First-principles data

At the hybrid DFT (HSE06) level, Tl4Al2SiTe2S5 (P-1, #2) shows a computed least direct gap of 1.53 eV and a computed band gap with spin-orbit coupling of 1.20 eV.
At the hybrid DFT (HSE06) level, ZnSe2O5 (Pbcn, #60) shows a computed least direct gap of 4.41 eV and a computed band gap with spin-orbit coupling of 4.40 eV.
According to DFT (r2SCAN), TiO2 (Cmcm, #63) has a computed least direct gap of 3.53 eV. As measured, TiO2 (anatase, I41/amd) has a smallest direct gap of 3.98 eV (experiment quoted from earlier work).
According to hybrid DFT (HSE06), GdFeO3-type YTiO3 has a computed least direct gap of 2.16 eV. Experimentally, it has a band gap of 1.0 eV (Mott gap, approximate).